First-principles data

compound, symmetry, system, functional, remark, result, measured
CoAgAl2, P4/mmm, -, GGA-PBEsol, without LO-TO splitting, highest optical phonon frequency at Γ 356 cm⁻¹, -
SnZnPAs, "Pmm2, #25", -, PET-OMat-S (machine-learned potential), -, ΔEf -0.19 eV atom⁻¹, -
ordered Zr0.5Ti0.5SSe, "P3m1, #156", -3% isotropic strain within the (0001) plane, PBE+D3(BJ), -, mean atomic volume 20.2 Å^3/atom, -
MgBi2TiO6, R-3, -, revPBE, -, electron effective mass 0.46 m_e, -
CSiO4, "P21, #4", -, GGA-PBEsol, -, mean atomic volume 9.9 Å^3/atom, -
NaBiTi2O6, I-42m, -, SevenNet-0 (machine-learned potential), without LO-TO splitting, highest optical phonon frequency at Γ 770 cm⁻¹, -
Ga4Na, "I4/mmm, #139", -, GGA-PBE, -, density of states N(E) averaged over approximately EF ± 0.2 eV 0.239 states/eV per atom, -
ZrGeSiO6, "P2, #3", -, GGA-PBEsol, -, electron effective mass 0.74 m_e, -
FeNaAsO4, "Pnma, #62", -, HSEsol, not the ground state, total magnetic moment per atom 0.57 μ_B/atom, -
polar orthorhombic ZrO2, -, uniaxial strain ε = +1.6% along [001], GGA-PBE, -, lattice constant a 5.309 Å; b 5.079 Å; c-axis lattice parameter 5.212 Å; density 5.824 g cm⁻³; mean nearest-neighbour distance 2.079 Å; shortest Zr–neighbor distance in the first coordination shell 2.046 Å, "ZrO2 (Pca21): a = 5.26, b = 5.068, c = 5.077 Å (diffraction, on the paper's own axes); unstrained ZrO2 (monoclinic, P21/c): density 5.83 g/cm³"
anatase (TiO2), -, uniaxial strain ε = +1% along [110], SCAN, -, strain energy 0.527 meV per atom; uniaxial stress σ (positive in tension) 1.898 GPa, -
GeSiO4, C2, -, r2SCAN meta-GGA, -, electron effective mass 0.60 m_e, -
ordered In1.5Ga0.5NAs, "P-4m2, #115", -, PET-OMAD-S (machine-learned potential), -, bulk modulus B 85 GPa, -
ScLaSi, "I4/mmm, #139", -, GGA-PBE, -, mean atomic volume 25.6 Å^3/atom, -
HgS, "Cmcm, #63", -, PET-OMAD-S (machine-learned potential), doubtful: it includes the strain energy of another functional's geometry, ΔEf 0.03 eV atom⁻¹, "HgS (phase not stated): formation enthalpy -58.2 kJ/mol, or -0.302 eV/atom (298 K)"
GaCr3B4, "Pmmm, #47", +1.2% isotropic strain within the (001) plane, revTPSS, -, density of states N(E) averaged over approximately EF ± 0.2 eV 0.540 states/eV per atom; strain energy 4.037 meV per atom; mean in-plane stress (negative in compression) 6.498 GPa, -
MoHfLi2O6, "R3, #146", "ε_biax = +1.6% in the (0001) plane, all other strains zero", GGA-PBEsol, -, strain energy 4.918 meV per atom; mean in-plane stress (negative in compression) 4.623 GPa, -
SnTaTe4, -, "nanosheet, +2% in-plane biaxial strain", RPBE+SOC, -, computed band gap Eg 0.00 eV, -
GePbCSn, "R3m, #160", -, r²SCAN+rVV10, -, density of states N(E) averaged over approximately EF ± 0.2 eV 0.193 states/eV per atom; average Fermi velocity 4.862 10⁵ m/s, -
AlB2N2P, "Cm, #8", -, PET-OMat-S+D3(BJ) (machine-learned potential), without LO-TO splitting, highest optical phonon frequency at Γ 1394 cm⁻¹, -
InIr4Zr, "F-43m, #216", -, PET-OMat-S (machine-learned potential), -, shear modulus (VRH average) 65.61 GPa; aggregate Young's modulus Y (VRH) 179.1 GPa; elastic stiffness coefficient c11 285.6 GPa; elastic stiffness coefficient c12 188.2 GPa; elastic stiffness coefficient c44 80.09 GPa, -
MoTe2, -, nanosheet, GGA-PBEsol, -, computed band gap Eg 1.23 eV, -
Li2SbNbO6, R-3, -2% uniaxial strain along [11-20], GGA-PBE, -, hole effective mass (harmonic mean over directions) 2.365 m_e, -
SnSi2Ge3, "Cm, #8", "44% unlike-species pairs, Cm ordering", GFN1-xTB (tight binding), -, shear modulus (VRH average) 31.65 GPa; aggregate Young's modulus Y (VRH) 82.52 GPa, -
ordered Mg0.5Zn0.5O, "R-3m, #166", -, r2SCAN meta-GGA, -, ΔEf -2.30 eV atom⁻¹, -
ordered Hf0.375Ti0.625Si, "Pm, #6", -, GGA-PBE, -, lattice constant a 6.709 Å; b 3.709 Å; c-axis lattice parameter 10.21 Å; density 6.534 g cm⁻³; mean nearest-neighbour distance 2.524 Å; β angle of the conventional unit cell 90.30 degrees, -
Mo3W4Ta, "Cmmm, #65", -, revTPSS, -, mean atomic volume 15.8 Å^3/atom, -
α-LiH2N, -, +1.5% [001]/[110] shear strain, DFT-LDA, doubtful, hole effective mass (harmonic mean over directions) 4.243 m_e, -
SiBr4, P21/c, +1% biaxial strain in the (100) plane, HSE06@PBE, -, computed band gap Eg 5.33 eV, -
ordered In0.25Ga0.75P, "P-4m2, #115", -, PET-OMat-S+D3(BJ) (machine-learned potential), -, "elastic stiffness coefficient c44 54.29 GPa; Poisson's ratio (Voigt–Reuss–Hill average) 0.266; empirical-model Hv 6.358 GPa; speed of sound (longitudinal, polycrystalline) 5.523 km s⁻¹; polycrystalline shear wave velocity 3.117 km s⁻¹; θD from elastic constants 371.5 K", -
AuSbSn2, P-3m1, -, PET-OMat-S (machine-learned potential), -, lowest zone-center optical phonon frequency (negative if imaginary) 42.79 cm⁻¹, -
NiCoRu, "Cm, #8", +2.4% isotropic strain within the (100) plane, GGA-PBEsol, -, density of states N(E) averaged over approximately EF ± 0.2 eV 1.385 states/eV per atom; spin polarization near EF -14.59 %; largest on-site spin moment 1.424 μ_B; strain energy 13.35 meV per atom; mean in-plane stress (negative in compression) 7.351 GPa, -